DFT results

We ran r2SCAN on Pd2AgSn2 [P-3m1, no. 164] and found that its electronic DOS in a window of about ±0.4 eV centered on the Fermi energy is 0.292 states/eV per atom. We ran HSE06 on a Mo-for-Ti substitution in TiRu3RhAl3 [P4mm, no. 99] (1 out of 4) and found that its electronic DOS in a window of about ±0.4 eV centered on the Fermi energy is 0.294 states/eV per atom. We ran HSE06 on neodymium ruthenate [I41/amd, no. 141] and found that its electronic DOS in a window of about ±0.4 eV centered on the Fermi energy is 0.026 states/eV per atom, its spin polarisation in the vicinity of the Fermi level is -98.50 % and its maximum atom-resolved spin moment is 2.865 μB. In the lab, Nd2Ru2O7 (Fd-3m) shows an ordered moment of 1.54 μB (for Nd, at 0.4 K, by neutron diffraction, on a powder). We ran r2SCAN on neutral interstitial He in La6AsP2Se3 [C2/m, no. 12] (36-site supercell) and found that its electronic DOS in a window of about ±0.4 eV centered on the Fermi energy is 0.382 states/eV per atom. When CsUAgSe3 [Cmcm, no. 63] is calculated with LDA, the electronic DOS in a window of about ±0.4 eV centered on the Fermi energy is 1.120 states/eV per atom, the spin polarisation in the vicinity of the Fermi level is 98.70 % and the maximum atom-resolved spin moment is 1.913 μB. We ran HSEsol+SOC on Pt2Ag [I41/amd, no. 141] (remark: doubtful) and found that its electronic DOS in a window of about ±0.4 eV centered on the Fermi energy is 0.322 states/eV per atom. When Pd substituting for Pt in PtAu3 [P-6m2] (1 in 9) is calculated with HISS (remark: doubtful), the electronic DOS in a window of about ±0.4 eV centered on the Fermi energy is 0.330 states/eV per atom. We ran OFR2 on Ca3LaAl8 [R3m, no. 160] and found that its electronic DOS in a window of about ±0.4 eV centered on the Fermi energy is 0.517 states/eV per atom. When Al3C [R-3m] is calculated with HSE06, the electronic DOS in a window of about ±0.4 eV centered on the Fermi energy is 0.213 states/eV per atom. When Ag2Au6Ga2Sb [Cm, no. 8] is calculated with r2SCAN (remark: doubtful: it relaxed to a cell whose proportions differ from the given one's by over 8%), the electronic DOS in a window of about ±0.4 eV centered on the Fermi energy is 0.303 states/eV per atom, the highest zone-center phonon frequency of the computed cell is 181.7 1/cm and the excess enthalpy over a mechanical mixture of C2/m Au8Ga2Sb and C2/m Ag8Ga2Sb is -26.72 meV per atom. When neutral Rh on the Co site in ScRhCoSi2 [I-4m2, no. 119] (25-site supercell) is calculated with MS-B86bl, the electronic DOS in a window of about ±0.4 eV centered on the Fermi energy is 0.405 states/eV per atom. When a neutral W vacancy in WMo5C3 [Cm] (36-atom cell) is calculated with r2SCAN, the electronic DOS in a window of about ±0.4 eV centered on the Fermi energy is 0.475 states/eV per atom. When a Mn-for-Fe substitution in FePd5Au2 [I4/mmm, no. 139] (1 out of 4) is calculated with PBEsol, the electronic DOS in a window of about ±0.4 eV centered on the Fermi energy is 0.995 states/eV per atom, the spin polarisation in the vicinity of the Fermi level is 7.98 %, the total spin moment m_s of the cell is 0.483 μB and the maximum atom-resolved spin moment is 4.088 μB. We ran HSE06 on AuAl [Pnma, no. 62] and found that its electronic DOS in a window of about ±0.4 eV centered on the Fermi energy is 0.202 states/eV per atom. When a Rh-for-Zr substitution in dizirconium silicide [I4/mcm, no. 140] (1 out of 16) is calculated with MS1, the electronic DOS in a window of about ±0.4 eV centered on the Fermi energy is 0.596 states/eV per atom. We ran PBEsol on a Pd-for-Ge substitution in A15 V3Ge [Pm-3n, no. 223] (1 out of 8) and found that its electronic DOS in a window of about ±0.4 eV centered on the Fermi energy is 1.176 states/eV per atom. We ran HSE06 on Zr4TaNbSi4 [P4/m] and found that its electronic DOS in a window of about ±0.4 eV centered on the Fermi energy is 0.347 states/eV per atom. We ran r2SCAN+rVV10 on Mn substituting for Ni in Fe2NiZnN [P4/mmm] (16.7% Mn) and found that its electronic DOS in a window of about ±0.4 eV centered on the Fermi energy is 0.492 states/eV per atom, its spin polarisation in the vicinity of the Fermi level is -57.67 %, its total spin moment m_s of the cell is 33.46 μB and its maximum atom-resolved spin moment is 3.183 μB. We ran rev-vdW-DF2 on a neutral Zn-on-Ge antisite in Ru4Zn2SnGe [P4/mmm] (32-atom cell) and found that its electronic DOS in a window of about ±0.4 eV centered on the Fermi energy is 0.974 states/eV per atom. We ran SOGGA on SrNiIn [Pnma] and found that its electronic DOS in a window of about ±0.4 eV centered on the Fermi energy is 0.671 states/eV per atom. We ran r2SCAN on neutral Ni on the Pd site in TiPdNiSn [F-43m, no. 216] (32-site supercell) and found that its electronic DOS in a window of about ±0.4 eV centered on the Fermi energy is 0.610 states/eV per atom. We ran r2SCAN+SOC on an O-for-N substitution (site 2 of 4) in Ti4Hf3C3N4 [I4mm, no. 107] (doped with 25% oxygen) and found that its electronic DOS in a window of about ±0.4 eV centered on the Fermi energy is 0.333 states/eV per atom. When a neutral Ag vacancy in Sr2AgZn [P4/mmm] (32-atom cell) is calculated with r2SCAN+SOC, the electronic DOS in a window of about ±0.4 eV centered on the Fermi energy is 0.725 states/eV per atom. We ran HSE06 on MoNi6Al [P4/mmm, no. 123] and found that its electronic DOS in a window of about ±0.4 eV centered on the Fermi energy is 0.545 states/eV per atom. We ran rVV10 on As substituting for S (site 1 of 5) in ZrSn3S5Te3 [P3m1] (1 in 15) and found that its electronic DOS in a window of about ±0.4 eV centered on the Fermi energy is 0.355 states/eV per atom. When a Zr-for-Ti substitution in D019 Ti3In (1 out of 18) is calculated with PBEsol, the electronic DOS in a window of about ±0.4 eV centered on the Fermi energy is 1.235 states/eV per atom. We ran r2SCAN+D3(BJ) on a N-for-C substitution (site 2 of 3) in Ti4VAl2C3 [R3m, no. 160] (1 out of 12) and found that its electronic DOS in a window of about ±0.4 eV centered on the Fermi energy is 0.381 states/eV per atom. When Pt substituting for Cu in TiWNiCu [P4mm] (1 in 8) is calculated with r2SCAN, the electronic DOS in a window of about ±0.4 eV centered on the Fermi energy is 0.740 states/eV per atom, the spin polarisation in the vicinity of the Fermi level is 10.83 % and the maximum atom-resolved spin moment is 0.676 μB. We ran MS-PBEl on neutral Pd on the Mo site in MoPt6Pd [P4/mmm, no. 123] (32-site supercell) and found that its electronic DOS in a window of about ±0.4 eV centered on the Fermi energy is 1.045 states/eV per atom. We ran r2SCAN+rVV10 on a Ni-for-Co substitution in L21 TaCo2Al (1 out of 16) and found that its electronic DOS in a window of about ±0.4 eV centered on the Fermi energy is 0.196 states/eV per atom, its spin polarisation in the vicinity of the Fermi level is 80.83 %, its total spin moment m_s of the cell is 17 μB and its maximum atom-resolved spin moment is 1.265 μB. When a P-for-Se substitution (next to 1 Ta and 2 W) in Ta2NbWSe8 [Pmm2, no. 25] (1 out of 16) is calculated with r2SCAN+rVV10, the electronic DOS in a window of about ±0.4 eV centered on the Fermi energy is 0.510 states/eV per atom. We ran r2SCAN+rVV10 on La4Cu3S4O4 [Fmm2, no. 42] and found that its electronic DOS in a window of about ±0.4 eV centered on the Fermi energy is 0.416 states/eV per atom.